Calculated properties

CHGNet 0.3.0+D3(BJ) (machine-learned potential) gives Ba2TiSnO6 (Pmm2, orthorhombic) (+1% (001) biaxial strain) a strain-induced change in total energy of 2.299 meV per atom and an average in-plane stress (σ_xx + σ_yy)/2 (tensile > 0) of 2.656 GPa.

PBEsol gives K2CoNiF6 (P4/mmm, tetragonal) (remark: doubtful: the run may have ended in a false, metastable or unconverged electronic or spin state) a V/N of 13 Å³ per atom.

HSE03 predicts that potassium niobate (KNbO3) (Pm-3m, cubic) (applied [001]–[110] shear of +1.5%) has a theoretical band-gap energy of 2.5 eV.

As measured, TiPd3 (Pm-3m) has a volume of 13.94 Å³/atom (diffraction). EAM (force field) predicts that L12 TiPd3 has a V/N of 16 Å³ per atom.

MACE-MPA-0 (machine-learned potential) predicts that Ti4Ni4GeSi3 (Pm, monoclinic) has a ΔE_f of -0.8 eV atom⁻¹.

AM05 predicts that CoNi3Ge2Si2 (Pm, monoclinic) (+1% (001) biaxial strain) has a V/N of 12 Å³ per atom.

PBE gives Ni2Ti2N3F3 (R3, rhombohedral) a ΔE_f of -1.4 eV atom⁻¹.

LDA gives Sr4Te3Se (Pm-3m, cubic) a V/N of 33 Å³ per atom.

PBEsol predicts that GaGe (F-43m, cubic) (at the lattice parameters of SnGe) has a mean NN distance of 2.648 Å and an average Ga-site bond length (4 nearest neighbors) of 2.648 Å.

PBEsol predicts that Li2NbOsO6 (R3, rhombohedral) has a net magnetization of 0.2 μ_B/atom.

HSE06 gives a sheet of CdSnI4 an ionization energy of 6.3 eV.

PBE+U predicts that Ag4FeNi3O8 (C2/m, monoclinic) has a maximum site-projected spin moment of 4.190 Bohr magnetons.

PBE predicts that Sr2PdO3 (Immm, orthorhombic) (+1.2% (001) biaxial strain) has a lowest optical-branch frequency at the BZ center (negative for an imaginary mode) of -118.0 1/cm.

PET-OMat-S (machine-learned potential) predicts that ScGe (Cmcm) has a V/N of 19 Å³ per atom.

rev-vdW-DF2 predicts that CuSn5O6 (P4mm) (-1.2% biaxial strain in the (001) plane) has a theoretical band-gap energy of 0.0 eV.

MACE-MPA-0 (machine-learned potential) gives cubic GeTe (Fm-3m) (-3% biaxial strain in the (001) plane) a strain-induced change in total energy of 24.38 meV per atom and an average in-plane stress (σ_xx + σ_yy)/2 (tensile > 0) of -5.220 GPa.